Computed values

When half-Heusler GdAuPb is calculated with r2SCAN meta-GGA, the modulus of rigidity is 36 GPa and the Young modulus is 94 GPa.
We ran r2SCAN meta-GGA on Ti8Ni8In3 (P4/m, No. 83) and found that its total magnetic moment per atom is 0.00 μ_B/atom.
When AgSiBS4 (I-4, No. 82) is calculated with r2SCAN meta-GGA, the total magnetic moment per atom is 0.00 μ_B/atom.
When EuRu2P2 (I4/mmm, No. 139) is calculated with DFT (PBE), the E_f is -0.98 eV atom⁻¹.
When Mn4FeSb5 (Cmcm, No. 63) is calculated with DFT (PBE), the maximum local magnetic moment is 2.96 μB, the magnetisation μ0M is 0.57 T, the absolute value of the spin polarization at EF is 16 % and the energy advantage of parallel spin alignment over the best alternative arrangement is -31 meV per magnetic atom.
When Li6PtS2 (Immm, No. 71) is calculated with DFT (PBE), the ρ is 3.42 g/cm^3, the decomposition energy ΔEd (compound minus competing phases) is 127 meV per atom and the cohesive energy (E_coh) is 3.33 eV atom⁻¹.
We ran r2SCAN+U on tungsten(V) oxide (C2/c, No. 15) and found that its ρ is 9.04 g/cm^3.
We ran r2SCAN meta-GGA on NpTc2 (I41/amd, No. 141) and found that its V/N is 18.1 Å³/atom.
We ran r2SCAN+U on Fr9Mn2O2F9 (Imm2) and found that its E_f is -2.52 eV atom⁻¹.
We ran r2SCAN+U on K2MnIrO6 (Fm-3m) and found that its V/N is 11.6 Å³/atom.
We ran DFT (PBE) on CsNdZnSe3 (Cmcm, No. 63) (remark: 4f moments left out) and found that its total magnetic moment per atom is 0.00 μ_B/atom.
When Tl2HfCl2F4 (I4/mmm, No. 139) is calculated with HSE06 hybrid DFT, the calculated smallest direct gap is 5.09 eV.
We ran r2SCAN+rVV10 on Co(ClO4)2 (R-3) (remark: the magnetic order is undecided) and found that its total magnetic moment per atom is 0.27 μ_B/atom.
We ran r2SCAN+rVV10 on post-aragonite calcium carbonate (Pmmn, No. 59) and found that its V/N is 10.3 Å³/atom. When CaCO3 (R-3c) is measured, the volume is 12.22 Å³/atom (diffraction).
When Na2ZnSiS4 (Pc, No. 7) is calculated with DD-r2SCANH with spin-orbit coupling, the calculated energy band gap is 5.28 eV.
When LiCaUF8 (I-4) is calculated with r2SCAN meta-GGA, the E_f is -3.79 eV atom⁻¹.
We ran r2SCAN meta-GGA on NaVTeO6 (R3) and found that its total magnetic moment per atom is 0.00 μ_B/atom.
When zincospiroffite (Zn2Te3O8) is calculated with r2SCAN meta-GGA, the total magnetic moment per atom is 0.00 μ_B/atom.
We ran r2SCAN meta-GGA on Li4TeO5 (I4/m, No. 87) and found that its V/N is 9.2 Å³/atom. In experiments on Li4TeO5 (P-1), the volume is 9.12 Å³/atom (diffraction).
When Rb2AgFeF6 (Fm-3m, No. 225) is calculated with r2SCAN+U, the ρ is 4.58 g/cm^3 and the decomposition energy ΔEd (compound minus competing phases) is -18 meV per atom.
When BaTcBr6 (R-3m, No. 166) is calculated with r2SCAN+rVV10, the E_f is -1.27 eV atom⁻¹.
When TiFe3Co4 (P4/mmm) is calculated with r2SCAN meta-GGA, the maximum local magnetic moment is 3.15 μB, the magnetisation μ0M is 1.86 T, the absolute value of the spin polarization at EF is 1 % and the energy advantage of parallel spin alignment over the best alternative arrangement is 277 meV per magnetic atom.
We ran r2SCAN meta-GGA on corundum-type lutetium sesquisulfide and found that its V/N is 23.7 Å³/atom.
When calcium difluoride (P4/nmm, No. 129) is calculated with DFT (PBE), the ρ is 3.23 g/cm^3 and the cohesive energy (E_coh) is 5.23 eV atom⁻¹. As measured, CaF2 (Fm-3m) has a cohesive energy of 374 kcal/mol. As measured, CaF2 (fluorite, Fm-3m) has a density of 3.2 g/cm³ (colorless).
We ran r2SCAN meta-GGA on Mn6RhGa (P4/mmm, No. 123) and found that its V/N is 14.3 Å³/atom.
We ran r2SCAN meta-GGA on rock-salt europium monotelluride and found that its modulus of rigidity is 25.3 GPa and its Young modulus is 61 GPa.
When SrPd3H (Pm-3m, No. 221) is calculated with r2SCAN meta-GGA, the V/N is 15.1 Å³/atom.
We ran r2SCAN+U on Mg3Cr2Si3O12 (Ia-3d, No. 230) and found that its E_f is -2.92 eV atom⁻¹.
When LiH2(BH4) (Fdd2, No. 43) is calculated with HSE06 hybrid DFT, the calculated energy band gap is 7.31 eV.
We ran DFT (PBE) on ScSnSeSCl (Pnma) (no spin) and found that its E_f is -1.33 eV atom⁻¹.
When La2MnSiN4 (P2221, No. 17) is calculated with r2SCAN meta-GGA, the maximum local magnetic moment is 3.43 μB, the magnetisation μ0M is 0.00 T and the energy advantage of parallel spin alignment over the best alternative arrangement is -233 meV per magnetic atom.
When ZnSn2Cl6 (P2/c) is calculated with r2SCAN+rVV10, the total magnetic moment per atom is 0.00 μ_B/atom.